When IrPtNi2Si4 (#6) (uniaxial [001] strain of +0.5%) is calculated with MACE-MPA-0 (machine-learned potential), the volume is 13.7 Å3/atom.
We ran MACE-MPA-0 (machine-learned potential) on Sr2ZrLaO6 (#225) and found that its volume is 17.1 Å3/atom.
When ZrTi2N3 (#139) is calculated with DFT (PBE), the volume is 10.6 Å3/atom.
We ran PET-MAD-S 1.6 (machine-learned potential) on pre-perovskite PTO (#87) (ε_biax = +0.75% in the (001) plane) and found that its volume is 14.8 Å3/atom. Experiment gives unstrained PbTiO3 (I4/m) a volume of 14.65 Å³/atom (293 K, diffraction).
When Fe2CoNiB4 (#6) is calculated with DFT (PBEsol), the volume is 7.7 Å3/atom.
When P2TeO8 (#58) (ε_biax = +1.5% in the (001) plane) is calculated with DFT (PBE), the volume is 13.2 Å3/atom.
We ran DFT (PBEsol) on ZrVTe8 (#89) (uniaxial [110] strain of -0.5%) and found that its volume is 28.4 Å3/atom.
We ran PET-OMat-S (machine-learned potential) on bismuth(III) sulfide (#148) and found that its volume is 30.0 Å3/atom. In the lab, Bi2S3 (Pnma) shows a volume of 24.91 Å³/atom (diffraction).
We ran DFT (PBE) on 4H-germanium (#194) and found that its volume is 24.0 Å3/atom. Experimentally, Ge (Fd-3m) has a volume of 22.64 Å³/atom (298 K, diffraction).
When SnGeSi2O8 (#5) (uniaxial [100] strain of +2%) is calculated with DFT (PBE), the volume is 16.4 Å3/atom.
When ThCr2Si2-type LaPd2As2 (ε_biax = +1% in the (001) plane) is calculated with DFT (PBE), the volume is 20.3 Å3/atom.
We ran PBE+D3(BJ) on TaMoS2Se2 (P3m1) and found that its volume is 19.2 Å3/atom.
We ran DFT (PBEsol) on ZnGeN2 (P3m1) and found that its volume is 11.7 Å3/atom. In experiments on ZnGeN2 (Pna21), the volume is 11.40 Å³/atom (diffraction).
When hcp zinc (#194) (ε_biax = +2.25% in the (11-20) plane) is calculated with vdW-DF, the volume is 15.8 Å3/atom. In the lab, unstrained Zn (P63/mmc) shows a volume of 15.21 Å³/atom (diffraction).
When SiZr3O8 (#47) is calculated with DFT (r2SCAN), the volume is 10.3 Å3/atom.
We ran BLYP+D3(BJ) on sodium nitrite (#44) (uniaxial [001] strain of +0.8%) and found that its volume is 12.9 Å3/atom. In the lab, unstrained NaNO2 (Imm2) shows a volume of 13.83 Å³/atom (diffraction).